MnFe$_{3}$Si$_{4}$ (space group R3, #146)
functional: PBEsol+DMFT at 600 K with a fixed double counting, paramagnetic
paramagnet's gap by DMFT: 0.0 eV
mass enhancement by DMFT: 1.67
electronic heat capacity coefficient γ by DMFT, per formula unit: 32.2 mJ/(mol K²)
largest instantaneous local moment along one axis by DMFT: 1.99 μB
paramagnet's largest lasting local moment along one axis by DMFT: 0.79 μB

Li$_{2}$VF$_{6}$ (space group P4$_{2}$/mnm, #136)
functional: r2SCAN+U
volume: 10.3 Å³ per atom

Sr$_{16}$V$_{12}$O$_{39}$ (space group P1, #1)
functional: r2SCAN+U
energy of formation: -2.97 eV per atom

Mg$_{2}$Rh$_{3}$Si (space group Cmmm, #65)
functional: r²SCAN
shear modulus: 89 GPa
Young's modulus: 226 GPa

CaZn$_{2}$O$_{3}$ (space group Imm2, #44)
functional: HSE
calculated band gap: 3.27 eV

Ti$_{4}$As$_{3}$ (space group I$\bar{4}$3d, #220), (100) face
functional: GGA-PBEsol
work function: 4.17 eV

β-TeO$_{3}$
functional: r2SCAN+rVV10
calculated band gap: 2.03 eV
lab value: band gap = 3.25 eV (VF3-type rhombohedral (phase I, beta-TeO3), powder)

H$_{2}$S (space group Pbcm, #57)
functional: r2SCAN+D4
shear modulus: 4 GPa
Young's modulus: 10 GPa

BaSr2O3 (space group Fddd)
functional: HSE
calculated least direct gap: 4.22 eV

LaFeCo (space group Imma)
functional: r²SCAN
shear modulus: 23 GPa
Young's modulus: 62 GPa

TbTi4N6 (space group Cmcm)
functional: r²SCAN
bulk modulus: 239 GPa

Li$_{2}$HgSnSe$_{4}$ (space group I$\bar{4}$2m, #121)
functional: r2SCAN+rVV10
calculated band gap: 1.26 eV
lab value: Li2HgSnSe4 (Pmn21): band gap = 1.93 eV (single crystal)